compound; space group; system; functional; remark; result; measured
Te; I4/mmm; -; PBE; -; average volume per atom 32.5 Å^3/atom; Te (P3221): volume = 33.77 Å³/atom (diffraction)
FeZn2O3; Cmc21; start: HSE06; G0W0@HSE06; -; "G₀W₀(HSE06) fundamental gap 1.31 eV; minimum direct quasiparticle gap within a single spin channel (G_0W_0, HSE06 starting point) 1.39 eV; CBM spin splitting ΔE_CBM (G₀W₀/HSE06) 0.00 eV; valence band edge spin splitting (HSE06+G0W0) 0.00 eV"; -
YPbCl5; P212121; -; r2SCAN+rVV10; -; net spin moment 0.00 μB per atom; -
V5C2H4; I4/mmm; -; PBE; -; "density 5.31 g/cm3; cohesion energy 5.03 eV atom⁻¹; DOS at EF 0.44 per eV per atom"; -
SrSiTeO6; P6322; -; r2SCAN; -; "density 4.88 g/cm3; cohesion energy 5.17 eV atom⁻¹"; -
BiNdBa2O6; P21/c; -; r2SCAN; -; average volume per atom 16.7 Å^3/atom; -
CaSrF4; P4/mmm; compare: mixture; LDA against the same mixture; -; LDA energy relative to the mixture of competing phases 16 meV per atom; -
Zn2SeS; P-4m2; -; r2SCAN+rVV10; -; "density 4.81 g/cm3; decomposition energy (negative if stable) 10 meV per atom; cohesion energy 3.16 eV atom⁻¹"; -
PtCs2Sb2; Cmmm; -; r2SCAN; the magnetic order is undecided; "max. atomic moment 0.17 μ_B; saturation magnetic polarisation Js 0.00 T; absolute value of the spin polarization at EF 0.0 %; energy of the lowest non-ferromagnetic order relative to the ferromagnetic state -3 meV per magnetic atom"; -
LaAs2; P21/c; -; r2SCAN; -; average volume per atom 25.5 Å^3/atom; LaAs2 (Cc): volume = 24.90 Å³/atom (295 K, diffraction)
Sr3FeRuO7; I4mm; -; r2SCAN+U; -; "density 5.59 g/cm3; decomposition energy (negative if stable) 36 meV per atom; DOS at EF 0.08 per eV per atom"; -
AlPO4; Fddd; -; r2SCAN; -; formation energy per atom -2.84 eV atom⁻¹; AlPO4 (phase not stated): formation enthalpy = -1733 kJ/mol (298 K)